## ScGaN2 [P3m1]
PBEsol results
lattice constant a: 3.333 Å
c-axis length: 10.60 Å
mass density: 4.648 g cm⁻³
average nearest-neighbor distance: 1.994 Å
smallest first-neighbour distance of nitrogen: 1.945 Å
d_max from N to its first coordination shell: 2.123 Å

## Sn4S5Se3 [Cm], -3% uniaxial strain along [010]
LDA results
theoretical minimum vertical band gap: 0.663 eV
expt.: unstrained SnS1.25Se0.75 (alloy, P-3m1): optical gap = 1.71 eV (300 K, piezoreflectance)

## Ga4Cl7 [R-3m]
r²SCAN results
volume per atom: 27.1 A^3/atom

## zinc blende ZnS [F-43m], +0.5% biaxial strain in the (001) plane
PBE results
lowest optical phonon frequency at Γ (imaginary shown as negative): 272.8 cm^-1

## TiPdSi2 [Pmc21], -1.2% uniaxial strain along [001]
PBEsol results
volume per atom: 14.4 A^3/atom

## AlCu2InO4 [P-3m1], on the lattice of ScCu2InO4
HSE06 results
theoretical band gap E_g: 1.89 eV

## PbO, sheet, +1.5% biaxial strain in its plane
PBEsol results
hole effective mass m_h* harmonically averaged over directions: 1.509 m₀
energy relative to the unstrained structure: 1.830 meV/atom
mean in-plane 2D stress (positive = tensile): 0.763 N/m

## Li2SiO3 [Cmc21], -2.4% biaxial strain in the (001) plane
rigid-ion Morse (force field) results
volume per atom: 9.7 A^3/atom
expt.: unstrained Li2SiO3 (Cmc21): volume = 9.83 Å³/atom (298 K, diffraction)